MACE-MPA-0 (machine-learned potential) predicts that SnGe2SiO8 (space group C2/m) has a volume of 9.9 Å3/atom.
EAM (force field) gives Fe5Ti3 (space group Im-3m) (-2% biaxial strain in the (001) plane) a volume of 13.2 Å3/atom.
DFT (PBEsol) predicts that Cd3ZnSe4 (space group Pm) (at 2 GPa) has a volume of 25.8 Å3/atom.
PBE+D3 predicts that Ga3InP4 (space group Amm2) has a volume of 22.0 Å3/atom.
SevenNet-0+D3(BJ) (machine-learned potential) predicts that AlIn2N3 (space group P3m1) (+1% biaxial strain in the (10-10) plane) has a volume of 14.0 Å3/atom.
DFT (PBE) gives NiPt2RuSi4 (space group Pm) a volume of 14.3 Å3/atom.
DFT (r2SCAN) gives Cu2Mg3O4Cl2 (space group I4/mmm) (at 12 GPa) a volume of 11.2 Å3/atom.
DFT (PBEsol) predicts that InAgRbCsBr6 (space group F-43m) has a volume of 32.2 Å3/atom.
vdW-DF-cx gives NiNa2O2 (space group P-3m1) a volume of 13.9 Å3/atom. Experimentally, NiNa2O2 (Cmc21) has a volume of 11.84 Å³/atom (diffraction).
DFT (PBEsol) predicts that In4SiO8 (space group C2/m) (at 1.5 GPa) has a volume of 12.7 Å3/atom.
PET-OMAD-S (machine-learned potential) gives TiWO4 (space group Cmmm) (at 4 GPa) a volume of 10.6 Å3/atom.
CHGNet 0.3.0 (machine-learned potential) predicts that Ni2CoFe3 (space group Pmmm) has a volume of 11.2 Å3/atom.